Computed values

## cubic sodium selenoantimonate, +1.5% (001) biaxial strain
revPBE results
calculated minimum vertical band gap: 0.912 eV

## fluorite cadmium fluoride
DFT-PBEsol results
calculated minimum vertical band gap: 3.375 eV
experiment: smallest direct gap 8.7 eV

## CdO3Pb in R-3c
DFT-HSE06 results
calculated minimum vertical band gap: 0.451 eV

## lithium antimonide in Fm-3m, strained +5.4% in shear between [001] and [110]
PBEsol+D3(BJ) results
calculated minimum vertical band gap: 2.273 eV
experiment: Li3Sb (Fm-3m): smallest direct gap 3.1 eV (film, optical)

## zinc-blende BP in F-43m, -4.5% biaxial strain in the (111) plane
GW (G0W0@PBEsol) results
calculated minimum vertical band gap: 3.381 eV
experiment: BP (F-43m): smallest direct gap 4.25 eV (film, photo- and electroreflectance)

## ZnS in F-43m, on the lattice of ZnSe
GW (G0W0@PBE) results
calculated minimum vertical band gap: 2.618 eV
experiment: unstrained ZnS (zincblende, F-43m): band gap 3.66 eV (300 K)

## CaGeN2 in R-3m
PBE0@PBE results
calculated minimum vertical band gap: 3.517 eV

## beta-magnesium silicide, +1% (110) biaxial strain
DFT-HSE06 results
calculated minimum vertical band gap: 2.411 eV
experiment: unstrained Mg2Si (Fm-3m): smallest direct gap 2.17 eV